Simulation summary

HSE06+D3 gives rhombohedral Bi2Te3 (R-3m) (+1.6% uniaxial strain along [0001]) a calculated energy gap of 0.93 eV. When unstrained Bi2Te3 (rhombohedral tetradymite, R-3m) is measured, the band gap is 0.15 eV (spectroscopy).

HSE06 predicts that orthorhombic intermetallic ZnSnBi2 (Pmmn) (remark: doubtful: it includes the strain energy of another functional's geometry) has a ΔE_f of 0.15 eV atom⁻¹.

SOGGA11-X predicts that orthorhombic CuAsSe (Pbcn) has a calculated energy gap of 2.21 eV.

r2SCAN predicts that cubic intermetallic W3Au (Pm-3n) (uniaxially strained by -0.8% along [111]) has a cell parameter a of 5.041 Å, a theoretical density of 19.40 g/cc, a mean NN distance of 2.595 Å, a shortest Au nearest-neighbour distance of 2.818 Å, a distance from Au to its farthest first-shell neighbor of 2.818 Å and an average lateral strain of 0.369 %.